Simulation summary

Q: What does optB88-vdW give for GaAlAsSb in P3m1 (-2% biaxial strain in the (0001) plane)?
A: The strain energy is 8.875 meV/atom and the mean in-plane normal stress in the tension-positive convention is -2.765 GPa.

Q: What does r²SCAN give for Os3NiSb3As5 in Pm (remark: doubtful: the average over energy may be far from the value at the Fermi level itself, and can even change the other way)?
A: The DOS near E_F (about ±0.4 eV) is 0.256 states/eV per atom.

Task: estimate the GGA-PBEsol result for ordered Ge0.5Si2.5N4 in F-43m.
Answer: static dielectric constant 12.5

Task: estimate the SevenNet-0 (machine-learned potential) result for Sc2InN3 in P-3m1 (remark: without LO-TO splitting).
Answer: ω_max(Γ) 569 cm-1

Task: estimate the MACE-MPA-0+D3(BJ) (machine-learned potential) result for Sn3S4Se2 in P-3m1 (+0.75% biaxial strain in the (0001) plane).
Answer: V/N 23.9 Å³/atom

Task: estimate the MACE-MPA-0 (machine-learned potential) result for TaVMoO8 in Cm.
Answer: V/N 13.9 Å³/atom

Task: estimate the WC result for ordered GaP0.5Sb0.5 in P3m1.
Answer: DOS near E_F (about ±0.2 eV) 0.054 states/eV per atom

Task: estimate the GGA-PBE result for a two-dimensional (2D) nanosheet of Sb3ScSe2Te4 (on the lattice of Sb3GaSe2Te4) (remark: doubtful).
Answer: CBM depth below vacuum 3.98 eV

Task: estimate the GGA-PBEsol result for TaRuNiAl in P4mm.
Answer: density ρ 11.08 g cm⁻³, average nearest-neighbor distance 2.578 Å, unit-cell parameter a 3.007 Å, lattice constant c 6.094 Å and ⟨d_NN⟩ (Ni site, 14-fold coordination) 2.781 Å

Task: estimate the r²SCAN result for PbCdSSe in Pmm2.
Answer: CBM effective mass 0.45 m_0

Task: estimate the EAM (force field) result for AuAg3 in R-3m.
Answer: V/N 16.9 Å³/atom

Q: What does HSE06@PBE give for perovskite potassium zinc fluoride (-2.25% uniaxial strain along [001])?
A: The theoretical min. direct gap is 7.959 eV.

Q: What does GGA-PBEsol give for Mg14SnSb in Amm2 (+2.4% biaxial strain in the (001) plane, other dimensions held)?
A: The DOS near E_F (about ±0.4 eV) is 0.420 states/eV per atom and the mean in-plane normal stress in the tension-positive convention is 2.088 GPa.

Q: What does HSE give for Mg2GeSiO6 in R3?
A: The theoretical bandgap is 6.53 eV.

Q: What does GGA-PBE give for NbCr6Ru6B8 in P6/m?
A: The largest atomic spin magnetic moment is 0.680 μB.

Task: estimate the PBE+SOC result for Hf4ZrC2N3 in Imm2 (-1% biaxial strain in the (001) plane).
Answer: DOS near E_F (about ±0.2 eV) 0.267 states/eV per atom

Task: estimate the PET-OMAD-S (machine-learned potential) result for Ta2NbSbO10 in Pm (+2% uniaxial strain along [100], other dimensions held).
Answer: strain energy 6.606 meV/atom and uniaxial stress σ (positive in tension) 6.811 GPa

Task: estimate the GGA-PBEsol result for FeNiBP in Pm (at 2 GPa).
Answer: V/N 9.4 Å³/atom

Q: What does PBE0@PBE give for PbSb2O6-type strontium metaantimonate (-3.6% biaxial strain in the (0001) plane)?
A: The theoretical bandgap is 5.85 eV.
Experimentally, unstrained SrSb2O6 (P-31m) has a band gap of 5.0 eV (powder, optical).

Q: What does GGA-PBE give for Sc2GaAlN4 in Cm?
A: The CBM effective mass is 0.41 m_0.

Task: estimate the GGA-PBE result for ScGaO3 in R32 (-1.2% biaxial strain in the (0001) plane).
Answer: softest optical mode frequency at q = 0 (negative if unstable) 160.6 cm-1

Task: estimate the GGA-PBEsol result for Zr2VN3 in C2/m (+2% biaxial strain in the (001) plane).
Answer: DOS near E_F (about ±0.4 eV) 0.452 states/eV per atom, largest atomic spin magnetic moment 1.526 μB, strain energy 14.64 meV/atom and mean in-plane normal stress in the tension-positive convention 10.58 GPa

Q: What does GGA-PBE give for a sheet of PtSe2 (+2% biaxial strain in its plane)?
A: The ionisation energy is 5.68 eV.

Task: estimate the GGA-PBEsol result for B2 GdMg in Pm-3m (remark: doubtful).
Answer: DOS near E_F (about ±0.2 eV) 1.178 states/eV per atom and spin polarization ratio near the Fermi energy -15.22 %

Q: What does HSE06@PBE give for Hf3ZrS4Se4 in P3m1 (+1.6% biaxial strain in the (0001) plane)?
A: The theoretical min. direct gap is 1.554 eV.

Task: estimate the MACE-MPA-0 (machine-learned potential) result for TaWMo2 in Cmm2.
Answer: formation energy per atom -0.07 eV per atom

Task: estimate the GGA-PBEsol result for Li8HfO6 in R-3 (-1.2% biaxial strain in the (11-20) plane).
Answer: strain energy 1.813 meV/atom and mean in-plane normal stress in the tension-positive convention -2.615 GPa

Q: What does PET-OMAD-S (machine-learned potential) give for MgZn5O6 in P-3m1 (-1% uniaxial strain along [11-20])?
A: The strain energy is 0.683 meV/atom and the uniaxial stress σ (positive in tension) is -2.281 GPa.

Q: What does r²SCAN give for cubic perovskite lead metastannate (at 9 GPa)?
A: The softest optical mode frequency at q = 0 (negative if unstable) is -107.4 cm-1.

Task: estimate the MACE-MPA-0 (machine-learned potential) result for LiNbO3-type magnesium metasilicate (-0.8% uniaxial strain along [1-100]).
Answer: strain energy 0.644 meV/atom and uniaxial stress σ (positive in tension) -3.014 GPa

Q: What does PET-OMAD-S (machine-learned potential) give for KNbH3 in Pm-3m (-1% biaxial strain in the (111) plane) (remark: without LO-TO splitting)?
A: The ω_max(Γ) is 1385 cm-1.

Task: estimate the DFT-LDA result for ZrHfO4 in R-3m (remark: doubtful: it includes the strain energy of another functional's geometry).
Answer: formation energy per atom -3.86 eV per atom